intermetallic Zr2Rh (I4/mcm) by r2SCAN meta-GGA -> volume 19.9 Å³ per atom
SrMg5P4 (strontium magnesium phosphide) (I-4m2) by LAK -> volume 22.3 Å³ per atom
Th2SbN2 (I4/mmm) by r2SCAN+rVV10 -> volume 22.5 Å³ per atom [experiment: volume 22.25 Å³/atom (diffraction)]
Ac2HAsO2 (Cm) by r2SCAN meta-GGA -> volume 20.0 Å³ per atom